First-principles data

ordered MoSe1.5Te0.5 in Cm, freestanding sheet, 1-layer-thick film
functional: HSE06@PBE
computed band gap: 1.91 eV
measured: MoSe1.5Te0.5 (alloy, P63/mmc): optical gap = 1.42 eV (1 layer, photoluminescence peak)

ordered In0.75Ga0.25Te in I-42m
functional: HSE03
computed band gap: 0.00 eV

intermetallic La3GdPt4Bi4 in P-43m
functional: PW91+U
computed band gap: 0.00 eV

ZrNiGe2 in Pmn21, (100) surface, 5.9 Å film
functional: vdW-DF-cx
computed band gap: 0.00 eV